{"compound": "NiAs-type BaO", "system": "-3% biaxial (112̄0) strain at constant perpendicular cell length", "method": "MACE-MPA-0 (machine-learned potential)", "strain energy [meV/atom]": 20.04, "mean in-plane stress σ∥ (positive = tensile) [GPa]": -5.185}
{"compound": "NaCoO₂", "space_group": "P4/nmm, #129", "method": "HISS", "remark": "not the ground state", "net magnetic moment μ [Bohr magnetons per atom]": 1.00}
{"compound": "Lu4C3", "space_group": "I-43d", "method": "SevenNet-l3i5 (machine-learned potential)", "frequency of the lowest Γ-point optical mode (negative values denote imaginary frequencies) [cm^-1]": 75.09}
{"compound": "In₂Al₃Sb₅", "space_group": "I4̄m2, #119", "system": "pressurized to 1 GPa", "method": "HSE06 hybrid DFT", "calculated minimum direct energy gap [eV]": 1.507}
{"compound": "MgZnO2", "space_group": "P-4m2", "system": "+1% biaxial strain in the (001) plane", "method": "DFT (PBEsol)", "volume per atom [Å^3/atom]": 11.9}
{"compound": "AgCd2InS4", "space_group": "I-42m", "method": "GW (G₀W₀@HSE06)", "calculated band-gap energy [eV]": 2.00}
{"compound": "W", "space_group": "Im-3m", "method": "GFN1-xTB (tight binding)", "volume per atom [Å^3/atom]": 17.1, "measured": "volume 15.85 Å³/atom (298 K, diffraction)"}
{"compound": "BaLaCoS4", "space_group": "I4mm", "method": "RPA@r²SCAN", "ΔHf [eV atom⁻¹]": -1.67}
{"compound": "zinc blende SiGe", "system": "pressurized to 4.5 GPa", "method": "DFT-LDA", "modulus of rigidity (Hill average) [GPa]": 60.04, "Young's modulus (Voigt–Reuss–Hill average) [GPa]": 151.1, "elastic constant C11 [GPa]": 162.2, "elastic constant C12 [GPa]": 75.05, "elastic constant C44 [GPa]": 74.44}
{"compound": "Ti3Co", "space_group": "Immm", "method": "RPA@r²SCAN", "ΔHf [eV atom⁻¹]": -0.12}
{"compound": "YCuSnSe₃", "space_group": "Ama2, #40", "method": "SevenNet-l3i5 (machine-learned potential)", "modulus of rigidity (Hill average) [GPa]": 15.32, "Young's modulus (Voigt–Reuss–Hill average) [GPa]": 39.62, "largest normal-mode wavenumber at the simulation cell's Brillouin-zone center [cm^-1]": 185.8, "Voigt-Reuss-Hill Poisson ratio ν_VRH": 0.293, "isotropic aggregate VP [km s⁻¹]": 3.031, "S-wave velocity of the polycrystalline material [km s⁻¹]": 1.639}
{"compound": "Mg₂Pd₃Zn", "space_group": "P4/mmm, #123", "method": "N12", "remark": "without LO-TO splitting", "highest optical phonon frequency at Γ [cm^-1]": 280}
{"compound": "B₃N₂P", "space_group": "I4̄m2, #119", "system": "ε_biax = -1.5% in the (110) plane", "method": "DFT (PBEsol)", "frequency of the lowest Γ-point optical mode (negative values denote imaginary frequencies) [cm^-1]": 348.6}
{"compound": "LuAuGe", "space_group": "P6₃mc, #186", "method": "HSE06 hybrid DFT", "density of states within about 0.2 eV of the Fermi energy [states/eV per atom]": 0.113}
{"compound": "Sn₄SiGe₃", "space_group": "Pmm2, #25", "system": "under +4.5% shear between [001] and [100]", "method": "HSEsol", "strain energy [meV/atom]": 7.624, "shear stress [GPa]": 1.950}
{"compound": "Hg₃ZnSe₂Te₂", "space_group": "Pmm2, #25", "method": "SOGGA", "volume per atom [Å^3/atom]": 29.6}
{"compound": "MgHgS₂", "space_group": "I4₁/amd, #141", "method": "BEEF-vdW", "ΔHf [eV atom⁻¹]": -0.68}
{"compound": "Mo₂S₂SeTe", "space_group": "Cm, #8", "method": "SG4", "remark": "doubtful", "CBM effective mass [m_e]": 0.63}
{"compound": "ScMnNi₄", "space_group": "F4̄3m, #216", "method": "MACE-MPA-0 (machine-learned potential)", "isotropic aggregate VP [km s⁻¹]": 5.598, "S-wave velocity of the polycrystalline material [km s⁻¹]": 2.918, "Debye temperature from elastic constants [K]": 413.0}
{"compound": "Ga₄SiO₄", "space_group": "I4̄, #82", "method": "r2SCAN meta-GGA", "density [g/cm³]": 4.418, "average nearest-neighbor distance ⟨dNN⟩ [angstrom]": 1.954, "unit-cell parameter a [angstrom]": 7.431, "unit cell dimension c [angstrom]": 5.049, "average distance from the Si site to its 4 nearest neighbors [angstrom]": 2.300}
{"compound": "NaGaPH", "space_group": "P3m1, #156", "method": "DFT-LDA", "CBM effective mass [m_e]": 0.28}
{"compound": "Sc4IrAg3", "space_group": "P4/mmm", "method": "PET-OMat-S (machine-learned potential)", "elastic constant C44 [GPa]": 52.55, "Voigt-Reuss-Hill Poisson ratio ν_VRH": 0.339, "isotropic aggregate VP [km s⁻¹]": 4.302, "S-wave velocity of the polycrystalline material [km s⁻¹]": 2.124, "Debye temperature from elastic constants [K]": 264.4}
{"compound": "BeTe", "space_group": "P4₂/mnm, #136", "system": "uniaxially strained by +1% along [110]", "method": "HSE06 hybrid DFT", "calculated band-gap energy [eV]": 2.63, "measured": "unstrained BeTe (F-43m): band gap 2.8 eV (indirect)"}
{"compound": "Sn₃SeS₅", "space_group": "R3, #146", "system": "under uniaxial strain of -2.25% in the [112̄0] direction, other dimensions fixed", "method": "DSH", "calculated band-gap energy [eV]": 2.27}
{"compound": "LaBiO₂I₂", "space_group": "P4mm, #99", "method": "DFT (PBEsol)", "incompressibility [GPa]": 26}
{"compound": "SbBiTeSe2", "space_group": "Cm", "method": "ωB97X", "calculated band-gap energy [eV]": 4.50, "measured": "SbBiTeSe2 (alloy, R-3m): band gap 0.16 eV (300 K, onset of infrared transmittance)"}
{"compound": "Sc3As2S", "space_group": "Immm", "method": "HISS", "volume per atom [Å^3/atom]": 19.4}
{"compound": "SrScIn", "space_group": "P4/nmm, #129", "method": "DFT (PBEsol)", "basal-plane resistivity scaling figure of merit (ρ0λ) [10⁻¹⁶ Ω m²]": 49.02, "ρ0λ along c [10⁻¹⁶ Ω m²]": 66.82, "Voigt-Reuss-Hill Poisson ratio ν_VRH": 0.289, "isotropic aggregate VP [km s⁻¹]": 3.688, "S-wave velocity of the polycrystalline material [km s⁻¹]": 2.007, "Debye temperature from elastic constants [K]": 212.1}
{"compound": "In3P2As", "space_group": "C222", "method": "DFT (PBEsol)", "frequency of the lowest Γ-point optical mode (negative values denote imaginary frequencies) [cm^-1]": 54.24, "κl,avg (300 K) [W/mK]": 32.50, "direction-averaged lattice contribution to the thermal conductivity at 300 K with every element isotopically pure [W/mK]": 32.62}
{"compound": "W₂SiGe", "space_group": "P2/m, #10", "method": "r²SCAN+SOC", "calculated band-gap energy [eV]": 0.00}
{"compound": "Cu₂SnS₃", "space_group": "Imm2, #44", "method": "DFT-LDA", "volume per atom [Å^3/atom]": 19.0, "measured": "Cu2SnS3 (Cc): volume 20.11 Å³/atom (diffraction)"}
{"compound": "YHfRuIr", "space_group": "I4/mmm, #139", "method": "HSEsol", "density of states within about 0.4 eV of the Fermi energy [states/eV per atom]": 0.278, "ΔE_mix vs. P4/mmm YHfIr₂ and P4/mmm YHfRu₂ [meV/atom]": -45.23}